[PBE+D3(BJ)] YOBiS2 in P4/nmm (remark: doubtful): ε∞ (isotropic average) = 13.91, orientationally averaged refractive index in the long-wavelength limit = 3.730
[PBE] NaBaNbBiO₆ in F4̄3m: N(E) within ~0.2 eV of EF = 0.183 states/eV per atom
[SevenNet-l3i5 (machine-learned potential)] Ca₂TiMoO₆ in Fm3̄m (remark: without LO-TO splitting): highest phonon wavenumber at q = 0 (without LO–TO splitting) = 814 cm⁻¹
[PBE] GaScAl2O6 in R3, +0.8% biaxial strain in the (11-20) plane: effective mass of electrons = 0.43 mₑ
[PBEsol] KLaTi₂O₆ in Amm2: theoretical density = 5.208 g/cc, mean nearest-neighbor separation = 2.087 Å, a = 7.805 Å, b-axis length = 5.496 Å, cell parameter along the c axis = 5.496 Å, ⟨dNN⟩ (Ti site, 6-fold coordination) = 1.954 Å
[PBE] Cd₃In₂GeO₈ in Cm (remark: doubtful): hole effective mass (harmonic mean over directions) = 5.327 mₑ
[vdW-DF] ZrNb₃C₄ in R3̄m: N(E) within ~0.2 eV of EF = 0.354 states/eV per atom
[PET-MAD-S 1.6 (machine-learned potential)] La3Sc3Zn2C2 in P-4m2 (remark: without LO-TO splitting): highest phonon wavenumber at q = 0 (without LO–TO splitting) = 519 cm⁻¹
[PBEsol] Cu₂ClF in P4/mmm: mean Fermi speed = 2.019 10⁵ m/s
[LDA] RbFeF4 in P4/mmm (remark: doubtful: it includes the strain energy of another functional's geometry): E_form = -2.6 eV per atom
[LDA] MoRu₂Al in Fm3̄m: stiffness matrix element C44 = 121.3 GPa, Voigt-Reuss-Hill Poisson ratio ν_VRH = 0.339, polycrystalline longitudinal sound velocity = 6.450 km/s, transverse elastic wave velocity in the polycrystal = 3.180 km/s, Debye temperature ΘD from the average sound velocity = 445.3 K
[SevenNet-l3i5+D3(BJ) (machine-learned potential)] W₂Mo₂S₇Se in P3m1: GH = 27.02 GPa, isotropic Young's modulus in the Voigt–Reuss–Hill (VRH) scheme = 70.27 GPa, stiffness matrix element C11 = 190.9 GPa, stiffness matrix element C12 = 83.17 GPa, stiffness matrix element C13 = 14.43 GPa, stiffness matrix element C33 = 53.53 GPa
[PBEsol] Nb2Co2CuAg in Pmma, +3% shear strain between [100] and [010]: mean nearest-neighbor separation = 2.482 Å, shortest Ag–X distance (X in the first shell) = 2.490 Å, longest Ag bond length in the first coordination shell = 2.526 Å
[PBEsol] ordered Sn₀.₃₇₅Si₀.₁₂₅Ge₀.₅ in R3, -1% biaxial strain in the (0001) plane: N(E) within ~0.2 eV of EF = 0.331 states/eV per atom, E_strain = 1.344 meV per atom, ⟨σ∥⟩ (tension positive) = -0.953 GPa
[LDA] FeSe in P4/nmm (remark: doubtful): V/N = 17 A^3/atom [expt.: volume 19.65 Å³/atom (293 K, diffraction)]
[PBEsol] HfSn2SiO8 in Pm: E_form = -2.3 eV per atom
[LAK] beta1-Ni₃Si (remark: doubtful): N(E) within ~0.2 eV of EF = 0.522 states/eV per atom
[MACE-MPA-0+D3(BJ) (machine-learned potential)] MgSnN₂ in P3m1, -1% biaxial strain in the (0001) plane: lowest optical phonon frequency at Γ (imaginary shown as negative) = 114.1 cm⁻¹
[PBE] AlCl₃ in Pm3̄m: E_form = -1.2 eV per atom [expt.: AlCl3 (C2/m): formation enthalpy -704.3 kJ/mol, or -1.825 eV/atom (298.15 K, evaluated thermochemical table)]
[PBEsol] SbO₂ in Fm3̄m, at 16 GPa: V/N = 11 A^3/atom [expt.: SbO2 (Pna21) at ambient pressure: volume 12.81 Å³/atom (diffraction)]
[PBEsol] CaMgHfGe₂ in Cmmm: N(E) within ~0.2 eV of EF = 0.289 states/eV per atom, GH = 57.78 GPa, isotropic Young's modulus in the Voigt–Reuss–Hill (VRH) scheme = 139.5 GPa
[HSE06] TiSn2S6, sheet: E_vac − E_CBM = 5.6 eV
[PBE] Ni3Cu3Sn2 in R-3m, at 4 GPa: a = 4.211 Å, cell parameter along the c axis = 20.88 Å, theoretical density = 9.385 g/cc, mean nearest-neighbor separation = 2.567 Å, shortest Sn–X distance (X in the first shell) = 2.560 Å, longest Sn bond length in the first coordination shell = 3.023 Å
[rSCAN] bcc Mo, +2.4% biaxial strain in the (001) plane: V/N = 16 A^3/atom [expt.: unstrained Mo (Im-3m): volume 15.59 Å³/atom (diffraction)]
[PBEsol] Nb4VN5 in I4/m: magnetization M = 0.1 μB per atom
[PBE0] chalcopyrite MgSiN₂: calculated energy gap = 5.5 eV [expt.: MgSiN2 (wurtzite-type superstructure, orthorhombic, Pna21): band gap 5.6 eV (powder, X-ray absorption and emission spectroscopy)]
[PET-MAD-S 1.6 (machine-learned potential)] BaHgF₄ in R3̄m (remark: without LO-TO splitting): highest phonon wavenumber at q = 0 (without LO–TO splitting) = 313 cm⁻¹
[PBEsol] SrPb₃ in Pm3̄m: V/N = 30 A^3/atom [expt.: SrPb3 (P4/mmm): volume 30.84 Å³/atom (diffraction)]
[PBE] Sn2Si in Imm2: E_form = 0.1 eV per atom
[PBEsol] Zn₄GeSiO₈ in I4̄, +3.6% shear strain between [001] and [100] (remark: doubtful): hole effective mass (harmonic mean over directions) = 2.563 mₑ
[LDA] 2H-CuAlO₂ in P6₃/mmc: theoretical density = 5.290 g/cc, mean nearest-neighbor separation = 1.847 Å, a = 2.819 Å, cell parameter along the c axis = 11.18 Å, ⟨dNN⟩ (Al site, 6-fold coordination) = 1.890 Å [expt.: a = 2.863, c = 11.314 Å; CuAlO2 (delafossite, R-3m): density 5.06 g/cm³]
[PBE] Pd3Li3Al2 in Pmm2: E_form = -0.5 eV per atom